Calculated properties

* lithium manganese sulfide (LiMn₂S₄) in Fd3̄m: AM05 net magnetization 0.71 μ_B/atom
* iron metagermanate (FeGeO₃) in C2/c, biaxially strained by +1.5% in the (001) plane: DFT (PBE) net magnetization 0.80 μ_B/atom
* iron cobalt oxide (FeCoO₂) in P4/mmm, biaxially strained by +1.5% in the (001) plane: DFT (PBE) (remark: not the ground state) net magnetization 1.74 μ_B/atom
* 1T-ferrous iodide, under uniaxial strain of +2% in the [112̄0] direction, other dimensions fixed: r2SCAN+rVV10 net magnetization 0.00 μ_B/atom
* MoV3O8 in C2/m, +1.5% biaxial strain in the (001) plane: DFT-LDA net magnetization 0.35 μ_B/atom
* intermetallic GdPd₂Al in Pnma: PBE+U net magnetization 1.83 μ_B/atom
* CrPCl, two-dimensional (2D) nanosheet, uniaxial strain ε_yy = +2%, y in-plane and ⊥ shortest lattice vector: WC net magnetization 0.67 μ_B/atom
* Ag5Sb2Ni3O10 in P-1: PBE+U net magnetization 0.10 μ_B/atom
* indium chromium tin oxide (In₆Cr₂SnO₈) in Immm: PBE+U net magnetization 0.47 μ_B/atom
* intermetallic Cu₂CoAl in P3m1, at the lattice parameters of Ir₂CoAl: LDA (VWN) (remark: doubtful) net magnetization 0.28 μ_B/atom
* Ca2InNiO5 in Ima2: PBE+U net magnetization 0.11 μ_B/atom
* intermetallic Co₃Pd in Imm2, ferromagnetic (100) sheets with alternating magnetization: DFT (PBEsol) net magnetization 0.00 μ_B/atom
* VPt3 in Pm-3m: DFT (PBEsol) net magnetization 0.31 μ_B/atom [measured: saturation moment per atom = 0.025 μB (4.2 K, high-field magnetization to 150 kOe)]
* Sb₂IrCoO₆ in P4mm: r2SCAN meta-GGA net magnetization 0.38 μ_B/atom
* strontium lanthanum iron oxide (SrLaFe₂O₆) in P4/mmm, FM ordering: DFT-LDA net magnetization 0.61 μ_B/atom
* intermetallic Mn₂AuAl in Pmmm, biaxially strained by -0.75% in the (001) plane: DFT (PBE) net magnetization 1.55 μ_B/atom
* MnFePtNi in Pmmm, +2% biaxial strain in the (100) plane: DFT (PBEsol) (remark: not the ground state) net magnetization 1.44 μ_B/atom
* vanadium niobium sulfide (VNbS₄), two-dimensional (2D) nanosheet, uniaxial ε = -1% along the shortest lattice translation: DFT (PBE) net magnetization 0.29 μ_B/atom
* intermetallic PtCoPd₆ in R3̄m: WC net magnetization 0.38 μ_B/atom
* VCr3F12 in I4/mmm: r2SCAN meta-GGA net magnetization 0.31 μ_B/atom
* intermetallic Ru₄Co₃Ni in P4/mmm: DFT (PBEsol) net magnetization 0.65 μ_B/atom
* manganese iron gallium oxide (MnFeGa₄O₈) in F4̄3m, under uniaxial strain of -2.4% in the [110] direction: DFT (PBEsol) (remark: not the ground state) net magnetization 0.65 μ_B/atom
* Mn₄GeS₈ in F4̄3m: r2SCAN meta-GGA net magnetization 0.98 μ_B/atom
* lead chromium bismuth oxide (Pb₄CrBi₃O₁₃) in R3m: r2SCAN meta-GGA net magnetization 0.14 μ_B/atom
* cobalt zinc oxide (CoZnO₂) in P3m1: DFT-LDA (remark: not the ground state) net magnetization 0.65 μ_B/atom
* intermetallic Fe₂CoPt in Pmmm: DFT-LDA net magnetization 1.71 μ_B/atom
* lithium erbium selenide (LiErSe₂) in R3̄m: HSEsol net magnetization 0.75 μ_B/atom
* potassium cobalt trifluoride (KCoF₃) in P4/mmm, under uniaxial strain of -1% in the [100] direction: HSEsol net magnetization 0.00 μ_B/atom
* MnFeP₂S₆, two-dimensional (2D) nanosheet: DFT (PBEsol) net magnetization 0.50 μ_B/atom
* Li4TaCo3O8 in R-3m, -4.5% uniaxial strain along [0001], other dimensions held: RPBE net magnetization 0.62 μ_B/atom
* intermetallic NbIrCoNi in Pmmm: DFT-LDA net magnetization 0.09 μ_B/atom
* intermetallic PdNi₂ in Immm, under uniaxial strain of -0.75% in the [001] direction: WC net magnetization 0.59 μ_B/atom